First-principles data

tetragonal Sr$_2$TiPbO$_6$ [P4/mmm], at 7.5 GPa by LDA+U => calculated smallest direct gap 2.003 eV
rock-salt SnS [Fm-3m] by DFT (PBEsol) (remark: doubtful) => compression modulus 61 GPa; vs measured: SnS (alpha): bulk modulus 36.6 GPa
Al3P2As [P3m1] by DFT (PBEsol) => mean atomic volume 21.3 Å3/atom
InGaSSe, sheet by PBE+D3(BJ) => ionisation energy 5.78 eV
tetragonal gallium orthophosphate (GaPO$_4$) [I-4] by BLYP => calculated smallest direct gap 4.841 eV; vs measured: GaPO4 (P3121): band gap 7.1 eV
orthorhombic Tl$_2$ClI [Amm2] by DFT-LDA => formation enthalpy -1.10 eV per atom
Ba2NdNbO6 [C2/m] by SevenNet-0 (machine-learned potential) => formation enthalpy -3.01 eV per atom
rhombohedral LuAgSeTe [R3m] by PBE+D3(BJ) => directionally averaged hole effective mass (harmonic mean) 0.230 m_0
double perovskite barium magnesium tungstate [Fm-3m], uniaxial strain ε = -4.5% along [001] by DFT (PBE) => crystal density 7.149 g/cm3, mean distance to the closest neighbouring atom 2.127 Å, shortest bond length from O to its first coordination sphere 1.915 Å, d$_{max}$ from O to its first coordination shell 2.192 Å, mean strain normal to the load axis 1.522 %
orthorhombic titanium monosilicide (TiSi) [Cmmm], (100) biaxial strain, ε$_∥$ = +3%, ε$_⊥$ = 0 by r2SCAN meta-GGA => calculated band gap 0.00 eV; vs measured: unstrained TiSi (Pnma): band gap 0 eV (metallic, no gap)
monoclinic MgZn$_2$O$_3$ [Cm], Cm configuration, 44% heteroatomic pairs by DFT (PBEsol) => formation enthalpy -1.86 eV per atom
sperrylite (platinum diarsenide) by DFT (PBEsol) (remark: doubtful: the gap is so narrow that the bands may be crossed or inverted) => calculated band gap 0.04 eV; vs measured: band gap 0.55 eV